Computed values

crystal; symmetry; experiment; method; computed bandgap [eV]
KInAl2Te4; I422; -; HSE06; 2.6
trigonal AlSiO3; P-31m; -; r2SCAN+rVV10; 5.8
monoclinic Y15TiO16(O2)8; Cm; -; HSE06; 2.8
AgAuTeS3; P21/c; -; HSE06; 1.7
tetragonal Pb2HfTiO6; I4mm; -; DD-r2SCANH with spin-orbit coupling; 3.6
rhombohedral PbMgO3; R-3; -; HSE06; 2.4
P2S7; P-1; -; HSE06; 2.7
MgPtBi; F-43m; -; r2SCAN; 0.0
stannite copper magnesium tin selenide; -; -; HSE06; 1.0
tetragonal BaAgSeF; P4/nmm; -; HSE06; 2.3
orthorhombic LaNiRhIn; Pmma; -; r2SCAN; 0.0
monoclinic VCl3·6H2O; P21/c; -; HSE06; 3.4
tetragonal BePbP2; I-42d; -; r2SCAN; 0.3
K16PbSi7Se8S16; Cm; -; r2SCAN+rVV10; 1.6
LiMn(CO3)2; P-1; -; r2SCAN+U; 1.5
cubic Ag24BiO4(PO4)7; I23; -; r2SCANh; 0.8
alpha-PbO2-type SnO2; Pbcn; SnO2 (Pbcn): band gap = 3.74 eV (film, optical transmission); r2SCANh; 3.1
Ca4Ti3O10; Pbca; -; r2SCAN; 2.9
α-bismuth tantalate; -; BiTaO4 (phase not stated): band gap = 2.6 eV; HSE06; 4.4
Sr2Zr7O16; R-3; -; r2SCAN0; 6.9
tetragonal Cd4Zn11TiSe16; I-42m; -; HSE06; 1.0
monoclinic lithium triniobate (LiNb3O8); P21/c; band gap = 3.71 eV (powder, diffuse reflectance); HSE06; 4.7
orthorhombic antimony selenide (Sb2Se3); Pnma; band gap = 1.2 eV (orthorhombic, 0 K, approximate); HSE06+D3; 1.4
orthorhombic KAu2Sn; Pnma; -; r2SCAN; 0.0